Computed values

CsFeNiSb2 in Pmma was studied in r2SCAN, where its density equals 5.74 g/cm3, its energy above the convex hull of competing phases equals 132 meV per atom, its cohesive energy (E_coh) equals 3.24 eV per atom and its total density of states (TDOS) at EF equals 0.32 per eV per atom.

Na4CuO4 in I4/m was studied in r²SCAN+rVV10, where its formation energy from the elements equals -1.2 eV per atom.

AuAlS2 in I-42d was studied in HSE06, where its formation energy from the elements equals -0.7 eV per atom.

Within PBE, BaSO4 in Cmcm is found to have an average volume per atom of 18 Å³/atom. As measured, BaSO4 (Pnma) has a volume of 14.44 Å³/atom (diffraction).

PaOs2Si2 in I4/mmm was studied in PBEsol, where its Hubbard-I f-to-conduction-band excitation energy equals 1.2 eV.

TbCuGa in Pnma was studied in PBE, where its elastic shear modulus equals 43.3 GPa and its elastic modulus equals 110 GPa.

Within PBE, TlAg3S2 in P-3m1 is found to have an average volume per atom of 28 Å³/atom. In the lab, TlAg3S2 (Pbcn) shows a volume of 21.01 Å³/atom (diffraction).

Within r2SCAN, CaLu2Ag2S5 in Cm is found to have an average volume per atom of 21 Å³/atom.

RbTlI2 in I4_1/amd (element: Tl) was studied in r²SCAN, harmonic, where its lowest Γ-point optical phonon frequency (r2SCAN, negative if imaginary) equals 19 cm⁻¹, its maximum Γ-point phonon frequency ω_max (r²SCAN, no non-analytic term correction) equals 92 cm⁻¹, its ω_min at cell-doubling q-points (r2SCAN, negative if imaginary) equals 14 cm⁻¹, its r2SCAN most negative phonon frequency (0 if no imaginary modes) equals 0 cm⁻¹, its ω_max (r2SCAN) equals 103 cm⁻¹ and its centre of gravity of the r²SCAN vibrational density of states equals 51 cm⁻¹.

wurtzite-stannite Cu2ZnSiSe4 was studied in HSEsol, where its theoretical min. direct gap equals 1.71 eV, its density equals 5.36 g/cm3 and its energy above the convex hull of competing phases equals -16 meV per atom. In experiments on it, the smallest direct gap is 2.35 eV (wurtz-stannite, 300 K) and the density is 5.22 g/cm³ (orthorhombic).

DyPt4In in F-43m was studied in PBE, where its density equals 15.75 g/cm3, its energy above the convex hull of competing phases equals 39 meV per atom and its total density of states (TDOS) at EF equals 0.61 per eV per atom.

Within r2SCAN, CaYbS2 in P4/mmm is found to have a formation energy from the elements of -2.4 eV per atom.

Mg2CuAs2 in P3m1 was studied in PBEsol, where its formation energy from the elements equals -0.3 eV per atom.

Within PBE, monoclinic Fe(SO4)(OH) in C2/c is found to have a largest atom-resolved magnetic moment of 3.72 Bohr magnetons, a saturation magnetization of 0.00 T and an energetic preference for ferromagnetism over the lowest-lying alternative ordering of -157 meV per magnetic atom. Experiment gives Fe(SO4)(OH) (Pnma) an ordered moment of 4.55 μB (for Fe, 4.2 K, neutron powder diffraction).

ZrSeCl2 in Pnma was studied in r2SCAN, where its average volume per atom equals 29 Å³/atom.

olivine-type Mg2GeS4 was studied in r2SCAN, where its average volume per atom equals 21 Å³/atom.

ordered Ba0.5Sr0.5F2 in P2_1/m was studied in a learned potential, which relaxed it where DFT didn't, where its volume V from ML-potential-only geometry optimization equals 16.05 Å³/atom, its MLIP formation energy of the MLIP-relaxed structure equals -4.188 eV per atom and its ΔE_hull from MLFF-only structural relaxation equals 44 meV per atom.

Within PBE, RbPrSe2 in R-3m is found to have a formation energy from the elements of -1.7 eV per atom.

Within r²SCAN+rVV10, LaThI6 in I4/m is found to have an average volume per atom of 43 Å³/atom.

Li6MgZrO6 in R3 was studied in HSE06, where its theoretical min. direct gap equals 6.93 eV.

Within r²SCAN+rVV10, arsenopyrite-type RhP2 is found to have a total magnetic moment per atom of 0.0 μB per atom.

Within r2SCAN, Na2SnSe3 in Cc is found to have a r2SCAN high-frequency relative permittivity of 5.34.

Within r2SCAN, BaNiCuGe2 in I-4m2 is found to have a density of 6.54 g/cm3, an energy above the convex hull of competing phases of 62 meV per atom, a cohesive energy (E_coh) of 4.06 eV per atom and a total density of states (TDOS) at EF of 0.57 per eV per atom.

RbRu2O5F in I41md was studied in r2SCAN, where its max. AM spin splitting equals 0.29 eV, its average altermagnetic (AM) splitting of opposite-spin bands equals 0.060 eV and its energy gain of the most stable altermagnetic configuration over the lowest non-altermagnetic one equals 116.0 meV per magnetic atom.

tetragonal CsPb2Br5 (gap: HSE06, wavelength: 589, thickness: 500) was studied in r²SCAN+rVV10 with independent particles and HSE06's gap, where its high-frequency dielectric constant ε∞ in the independent-particle approximation equals 4.65.

AlOBr in Pmmn was studied in r²SCAN+rVV10, where its density equals 4.15 g/cm3, its energy above the convex hull of competing phases equals 50 meV per atom and its cohesive energy (E_coh) equals 5.07 eV per atom.

BaAu2As2 in I4/mmm was studied in r2SCAN, where its formation energy from the elements equals -0.6 eV per atom.

Cs3AuO in P6_3/mmc was studied in HSE06, where its theoretical min. direct gap equals 2.44 eV.

Within r²SCAN+U, Cs2NbVBr6 in P-3m1 is found to have an average volume per atom of 34 Å³/atom.

B2 KCl in Pm-3m was studied in r2SCAN, where its r2SCAN high-frequency relative permittivity equals 2.53. Experiment gives KCl (rock-salt, Fm-3m) an electronic permittivity of 2.13 (square of optical refractive index).

Within r²SCANh, Ni3O4 in Cmmm is found to have a formation energy from the elements of -1.3 eV per atom.

Within r2SCAN, TiH3 in Fm-3m is found to have a formation energy from the elements of -0.2 eV per atom.